Simulation summary

Within r2SCAN+SOC, WRu3Si4 [R3] is found to have a computed band gap of 0.00 eV.
Zn2LaBaSi2 [P-3m1] (ε_biax = -2% in the (0001) plane) was studied in PBEsol, where its lowest optical phonon at the zone centre (negative if imaginary) equals 73.93 cm⁻¹.
Within r2SCAN, YFeSi [P4/nmm] is found to have a density of states within about 0.2 eV of the Fermi level of 0.753 states/eV per atom.
SrCa2NP [P4/mmm] was studied in r2SCAN, where its formation energy equals -1.13 eV/atom.
GaAl3N4 [P3m1] was studied in HSE06, where its computed smallest direct gap equals 4.725 eV. Measurements on Al0.75Ga0.25N (alloy, wurtzite, P63mc) find a band gap of 5.25 eV (film, 300 K, deep-UV photoluminescence).
HgZnSSe [R3m] was studied in Stillinger-Weber (force field), where its lowest optical phonon at the zone centre (negative if imaginary) equals 40.61 cm⁻¹.
Sc2TiS4 [Cmmm] (on the lattice of Sc2HfS4) was studied in r2SCAN-L, where its density of states within about 0.2 eV of the Fermi level equals 0.495 states/eV per atom, its spin polarisation near the Fermi level equals 49.54 % and its largest spin moment on one atom equals 0.846 μB.
strontium indium sulfide [I422] was studied in PET-MAD-S 1.6+D3(BJ) (machine-learned potential), where its formation energy equals -1.32 eV/atom.
In7N2P4As [R3m] was studied in r2SCAN, where its volume equals 23.0 Å³/atom.
Pd5Os [Cmmm] was studied in PBEsol, where its volume equals 14.4 Å³/atom.
Within SevenNet-0 (machine-learned potential), Zn4OS3 [P-43m] is found to have a formation energy of -0.89 eV/atom.
NiAuLaCa [Amm2] (constrained to the CaLaIrNi lattice) was studied in PBEsol, where its density of states within about 0.2 eV of the Fermi level equals 0.740 states/eV per atom and its mean Fermi velocity equals 3.577 10⁵ m/s.
RbHgInBr6 [P312] was studied in r2SCAN+D3(BJ)-ATM, where its lowest optical phonon at the zone centre (negative if imaginary) equals 25.95 cm⁻¹, its mean electronic relative permittivity equals 3.312 and its long-wavelength refractive index (mean over directions) equals 1.820.
NbZr2TiN4 [Pmm2] was studied in PBEsol, where its bulk modulus equals 286 GPa.
AlGa3BSb5 [Imm2] was studied in TASK, where its mean electron effective mass equals 0.07 m_e.
Within LDA, MoNbTaP3 [R3] is found to have a density of states within about 0.2 eV of the Fermi level of 0.439 states/eV per atom.
Within LDA, Al3CuAgLa [P-6m2] is found to have a computed band gap of 0.00 eV.
Ga2InAsP2 [I-4m2] was studied in WC, where its hole mass (harmonic mean over directions) equals 0.121 m_e.
Within optPBE-vdW, ZnNiRuZr [Pmmm] is found to have a computed band gap of 0.00 eV.
Within PET-MAD-S 1.6 (machine-learned potential), AgPtMg2 [P4/mmm] is found to have an elastic constant C44 of 64.45 GPa, a Poisson's ratio (Hill average) of 0.339, a longitudinal speed of sound in a polycrystal of 3.662 km/s, a transverse speed of sound in a polycrystal of 1.808 km/s and an elastic Debye temperature of 236.3 K.
Within PBEsol0, K2NiF4-type barium orthostannate (remark: without LO-TO splitting) is found to have a highest zone-center phonon frequency of 639 cm-1.
Y3TiO [Pm-3m] was studied in LDA, where its net magnetic moment equals 0.00 μB/atom.
Within SG4, Zr4Cd [I4/mmm] is found to have a volume of 21.9 Å³/atom.
ScTiMn4 [F-43m] was studied in r2SCAN (remark: doubtful), where its lattice constant a equals 6.876 Å, its density equals 6.385 g/cm³ and its mean distance to the nearest neighbour equals 2.568 Å.
Within BEEF-vdW, In2GaP2As [I-4m2] (-1.5% biaxial strain in the (001) plane) is found to have an energy relative to the unstrained cell of 3.369 meV/atom and a mean in-plane stress, positive in tension of -1.373 GPa.
ScGdO2 [R-3m] (under 4 GPa) was studied in SCAN+rVV10, where its largest spin moment on one atom equals 6.837 μB.
Al6PAs4Sb [P3m1] was studied in r2SCAN (remark: without LO-TO splitting), where its highest zone-center phonon frequency equals 436 cm-1.
Pt2NaSe3 [R-3m] was studied in Hartree-Fock (remark: doubtful: it relaxed to a cell whose proportions differ from the given one's by over 8%), where its volume equals 25.3 Å³/atom.
NbCrBa2S4O2 [I4/mmm] was studied in MS1 (remark: not the ground state), where its net magnetic moment equals 0.30 μB/atom.
Within B3PW91, ordered Mg0.2Hg0.8S0.2Te0.8 [I-4m2] (ε_biax = +1.5% in the (001) plane) is found to have a computed smallest direct gap of 0.589 eV.
Co4Fe [R-3m] (constrained to the IrCo4 lattice) was studied in PET-OMat-S (machine-learned potential), where its lowest optical phonon at the zone centre (negative if imaginary) equals 64.32 cm⁻¹.
Within WC, Al2ZnTa [I-4m2] is found to have a computed band gap of 0.00 eV.